DFT results

crystal  symmetry  measured  method  K_0 [GPa]
fcc gold  -  bulk modulus 167 GPa (fcc, commercial purity)  optB88-vdW  145
Cd2Hg3Se2Te3  Imm2  -  MACE-MPA-0 (machine-learned potential)  36
Sr2InAl7  C222  -  DFT (PBEsol)  55
PbGeSe2  Pmc21  -  DFT-LDA  43
HfZrSi2S2  Imma  -  DFT (PBE)  128
CaMoO4  I41/a  bulk modulus 82 GPa (high-pressure X-ray diffraction)  DFT-LDA  95
MgZnSn2O6  R3  -  DFT (PBE)  141
Rb4Ca3CdCl12  Im-3m  -  SevenNet-l3i5+D3(BJ) (machine-learned potential)  28
rocksalt zirconium mononitride  Fm-3m  bulk modulus 248 GPa  r2SCAN meta-GGA  264
In4TeSeS2  P3m1  -  r2SCAN+D3(BJ)-ATM  26
SnGe4Se2Te3  Cm  -  PET-OMat-S (machine-learned potential)  30
NiCu9  P-6m2  -  PET-OMat-S (machine-learned potential)  149